First-principles data

chalcostibite CuSbS2 was studied in r2SCAN+rVV10, where its average volume per atom equals 20.5 Å3/atom. In the lab, it shows a volume of 20.69 Å³/atom (diffraction).

cubic CaPdAu4 (space group F-43m) was studied in LDA, where its average volume per atom equals 18.6 Å3/atom.